DFT results

Within MACE-MPA-0 (machine-learned potential), Pb2Sn4SSe5 (space group No. 8) (-1.5% uniaxial strain along [001], other dimensions held) is found to have an E(ε) − E(0) of 1.430 meV per atom and a uniaxial normal stress (compression negative) of -1.113 GPa. Within HSE06@PBE, ZnTe (space group P63mc) is found to have a computed direct gap Eg,dir of 1.927 eV. Measurements on ZnTe (F-43m) find a band gap of 2.3 eV (bulk). CoNi3 (space group No. 139) (+2% uniaxial strain along [001]) was studied in EAM (force field), where its E(ε) − E(0) equals 1.802 meV per atom and its uniaxial normal stress (compression negative) equals 2.631 GPa. PtPdNi2Si4 (space group Pm) was studied in DFT-PBE, where its minimum distance from Pd to its nearest neighbors equals 2.357 angstrom and its longest Pd bond length in the first coordination shell equals 2.822 angstrom. Within DFT-r2SCAN, Sn2SbTaO6 (space group Pmm2) is found to have a computed bandgap of 0.00 eV. orthorhombic BaTiO3 (-2.4% biaxial strain in the (001) plane, other dimensions held) was studied in DFT-PBEsol, where its static dielectric constant ε0 equals 75.8. As measured, unstrained BaTiO3 (orthorhombic perovskite, Amm2) has a static permittivity of 800 (213 to 268 K, approximate, below 100 MHz). Within PET-MAD-S 1.6 (machine-learned potential), Sn2Bi2SeTe4 (space group No. 8) (remark: without LO-TO splitting) is found to have a highest-frequency Γ mode without LO–TO splitting of 139 cm⁻¹. PbCdTe2 (space group R-3m) (+0.75% biaxial strain in the (0001) plane) was studied in r2SCAN+rVV10 (remark: doubtful), where its near-Fermi-level density of states (DOS, window half-width ≈ 0.2 eV) equals 0.050 states/eV per atom. Within DFT-PBE, Ta2NbP3 (space group No. 187) is found to have a near-Fermi-level density of states (DOS, window half-width ≈ 0.2 eV) of 0.173 states/eV per atom. Within DFT-r2SCAN, BaSrZr2O6 (space group No. 123) (at 6 GPa) is found to have an a-axis length of 5.844 angstrom, a unit-cell parameter c of 4.130 angstrom, a mass per unit volume of 5.926 g/cm³, a nearest-neighbor distance averaged over all atoms of 2.235 angstrom, a minimum distance from Ba to its nearest neighbors of 2.922 angstrom and a longest Ba bond length in the first coordination shell of 2.940 angstrom. Within DFT (LDA), Hg2SeTe (space group P-4m2) is found to have a lowest zone-center optical phonon frequency (negative if imaginary) of 16.97 cm⁻¹. Within DFT-PBEsol, AgInTe2 (space group No. 123) is found to have an atomic volume of 26.1 A^3/atom. When AgInTe2 (I-42d) is measured, the volume is 33.02 Å³/atom (diffraction). LiBeAs (space group No. 129) was studied in DFT-PBE, where its atomic volume equals 14.5 A^3/atom. Experimentally, it has a volume of 14.57 Å³/atom (diffraction). K2NaCl3 (space group P-3m1) (+1.5% biaxial strain in the (0001) plane) was studied in HSE06@PBE, where its computed bandgap equals 6.34 eV. Within WC, Hf2Zr2C3N (space group No. 166) (+1.6% biaxial strain in the (10-10) plane) is found to have a near-Fermi-level density of states (DOS, window half-width ≈ 0.2 eV) of 0.176 states/eV per atom. FeCoNi (space group No. 44) (+1% biaxial strain in the (001) plane) was studied in MACE-MPA-0 (machine-learned potential), where its E(ε) − E(0) equals 2.236 meV per atom and its avg. in-plane stress (+ = tension) equals 3.127 GPa. Within DFT-PBEsol, a sheet of PbSe (-1% uniaxial strain in its plane, at right angles to a shortest lattice vector) (remark: without LO-TO splitting) is found to have a highest-frequency Γ mode without LO–TO splitting of 170 cm⁻¹. AlBN2 (space group Pmn21) was studied in DFT (LDA), where its atomic volume equals 7.8 A^3/atom. K4NaAgCl6 (space group No. 65) was studied in DFT-PBE (remark: doubtful), where its directional harmonic mean hole mass ⟨1/mh*⟩⁻¹ equals 1.905 m₀. BiBr (space group C2/m) was studied in HSE06@PBE, where its computed bandgap equals 1.01 eV. B3 BeSe (-1% uniaxial strain along [110]) was studied in DFT (LDA), where its atomic volume equals 16.4 A^3/atom. A sheet of MoSeTe (-3% uniaxial strain along a shortest lattice vector) was studied in DFT-PBE, where its E(ε) − E(0) equals 9.939 meV per atom and its 2D uniaxial stress σ (positive in tension) equals -3.144 N/m. Cu2ZnGeSe4 (space group No. 82) (-3% uniaxial strain along [110]) was studied in DFT-PBEsol, where its E(ε) − E(0) equals 5.088 meV per atom and its uniaxial normal stress (compression negative) equals -2.502 GPa. Within DFT-PBE, LaPb2NbO6 (space group Pmm2) (remark: doubtful) is found to have a directional harmonic mean hole mass ⟨1/mh*⟩⁻¹ of 0.895 m₀. Within DFT-PBE, BeZn2 (space group Amm2) is found to have an atomic volume of 12.6 A^3/atom. Within DFT-PBEsol, MgCd2ZnO4 (space group No. 8) is found to have an a-axis length of 12.64 angstrom, a lattice constant b of 3.388 angstrom, a unit-cell parameter c of 5.837 angstrom, a mass per unit volume of 5.664 g/cm³, a nearest-neighbor distance averaged over all atoms of 2.018 angstrom and a β (conventional cell) of 117.4 deg. Within PBE+D2, α-quartz SiO2 is found to have a ΔE relative to Ima2 of -33.63 meV per atom. SnGeSi (space group Pmm2) was studied in PET-OMAD-S (machine-learned potential), where its atomic volume equals 25.4 A^3/atom. Within r2SCAN0, LiLa4AgO8 (space group No. 65) is found to have a computed direct gap Eg,dir of 3.739 eV. BAlP2 (space group No. 160) was studied in DFT-PBEsol, where its atomic volume equals 15.8 A^3/atom. Within DFT-PBEsol, InAl2P2Sb (space group P3m1) is found to have a C13 of 36.42 GPa, a C33 of 129.6 GPa, a C44 of 28.92 GPa, a VRH Poisson's ratio of 0.282, an empirical Vickers hardness estimate of 5.107 GPa and an aggregate compressional wave velocity VP of 5.321 km/s. Within MACE-MPA-0 (machine-learned potential), NiCo3Si4 (space group No. 146) is found to have an E_form of -0.58 eV per atom.